First-principles data

1. Ti$_8$Fe$_6$IrPt (space group I4/mmm): r²SCAN V/N 13 Å3/atom
2. InGaZnO$_4$ (space group R3m): vdW-DF3-opt2 (remark: doubtful) hole effective mass (harmonic mean over directions) 1.024 m_0
3. CaMgC$_2$N$_4$ (space group R$\bar{3}$m): r²SCAN computed band gap E$_g$ 4.0 eV
4. Ga$_4$Al$_3$P$_3$Sb$_4$ (space group R3m), under biaxial strain of +1.6% in the (0001) plane: GGA-PBEsol V/N 26 Å3/atom
5. Cs$_2$NaMnH$_6$ (space group P$\bar{3}$m1): MACE-MPA-0 (machine-learned potential) C$_{44}$ 4.37 GPa, Poisson's ratio (Voigt–Reuss–Hill average) 0.315, polycrystalline longitudinal elastic wave velocity v$_l$ 3.339 km/s, transverse acoustic velocity v$_T$ in polycrystalline form 1.737 km/s, θ$_D$ from elastic constants 217.6 K
6. BaSrMgLaTe$_4$ (space group P2/m): PET-OMat-S (machine-learned potential) minimum optical phonon frequency ω$_{min}$ at the Γ point (imaginary modes negative) 46.28 cm⁻¹
7. ordered Mg$_{0.5}$Zn$_{0.5}$Se$_{0.5}$Te$_{0.5}$ (space group R3m): r²SCAN computed band gap E$_g$ 1.0 eV
8. FeCoIn (space group I4mm): r²SCAN V/N 15 Å3/atom
9. C$_{10}$H$_8$N$_2$ (space group P2$_1$/c), 4.5 GPa: r2SCAN+D3(BJ) V/N 8 Å3/atom; vs measured: C10H8N2 (P21/c) at ambient pressure: volume = 10.67 Å³/atom (100 K, diffraction)
10. ordered GaTe$_{0.5}$Se$_{0.5}$ (space group P$\bar{6}$m2), P$\bar{6}$m2 ordering, 33% unlike pairs: GW (G₀W₀@r2SCAN) computed band gap E$_g$ 1.4 eV; vs measured: GaTe0.5Se0.5 (alloy, monoclinic, C2/m): band gap = 1.8 eV (nanostructure, photoluminescence)
11. ordered In$_{0.25}$Ga$_{0.75}$S (space group R3m), 4 GPa: HSE06+D3(BJ) computed band gap E$_g$ 1.9 eV
12. LaAuO$_2$ (space group Pnnm), under biaxial strain of +1% in the (010) plane: HSE unit-cell parameter a 5.629 Å, unit-cell parameter b 6.407 Å, c lattice constant 3.847 Å, theoretical density 8.806 g/cc, mean nearest-neighbor separation 2.118 Å, minimum first-shell distance around Au 2.001 Å
13. Co3Fe2Pt (space group P3m1): MACE-MPA-0 (machine-learned potential) V/N 13 Å3/atom
14. Pd$_5$AgP (space group P4/mmm): r²SCAN reflectance (589 nm) 56.52 %, index of refraction n for 589 nm light 2.535, Im(ñ) at 589 nm 3.290, Im(ñ) at 193 nm 1.388
15. La$_3$Si$_2$ (space group P4/mbm): HSE mean density of states in a window of roughly ±0.2 eV centred on E$_F$ 0.854 states/eV per atom
16. LiS8 (space group Cm), at 1.5 GPa: r²SCAN mean density of states in a window of roughly ±0.2 eV centred on E$_F$ 0.196 states/eV per atom
17. Ag$_3$PO$_4$ (space group I$\bar{4}$2m): HSE computed band gap E$_g$ 1.7 eV
18. NiO (space group P3m1): r²SCAN V/N 11 Å3/atom; vs measured: NiO (Fm-3m): volume = 9.11 Å³/atom (diffraction)
19. Sn$_4$CGe$_3$ (space group P3m1), [0001]–[1$\bar{1}$00] shear strain: +1.8%: GGA-PBEsol (remark: doubtful) mean density of states in a window of roughly ±0.2 eV centred on E$_F$ 0.266 states/eV per atom
20. KGaS$_2$ (space group I$\bar{4}$2d): GGA-PBEsol C$_{13}$ 23.43 GPa, C$_{33}$ 27.80 GPa, C$_{44}$ 17.16 GPa, Poisson's ratio (Voigt–Reuss–Hill average) 0.348, polycrystalline longitudinal elastic wave velocity v$_l$ 4.020 km/s, transverse acoustic velocity v$_T$ in polycrystalline form 1.938 km/s
21. ZnPd$_2$In (space group P4/mmm): HSE computed band gap E$_g$ 0.0 eV
22. cubic Laves phase UAl$_2$, +2% [001] uniaxial strain: HSE net spin moment 1.1 μB per atom
23. Zr$_4$Co$_4$AlSn (space group C2/m): r²SCAN theoretical density 7.542 g/cc, mean nearest-neighbor separation 2.515 Å, unit-cell parameter a 8.586 Å, unit-cell parameter b 5.259 Å, c lattice constant 8.250 Å, lattice angle β of the conventional cell 118.1 °
24. ordered InP$_{0.2}$As$_{0.8}$ (space group Imm2), +2.25% equibiaxial strain in (100), other strain components zero: PBEsol0 (remark: doubtful: the k-mesh, or the interpolation on it, may be too coarse) computed smallest direct gap 0.697 eV